{"formula": "Pt2Al", "sg": "Pnma, no. 62", "xc": "r2SCAN", "formation energy [eV per atom]": -0.90, "experimental value": "Pt2Al (Pmma): formation enthalpy = -264 kJ/mol (quoted from the de Boer 1988 and Pretorius 1991 compilations)"}
{"formula": "Zr9Ta2C10O2", "sg": "P-3m1, no. 164", "xc": "r2SCAN", "formation energy [eV per atom]": -1.27}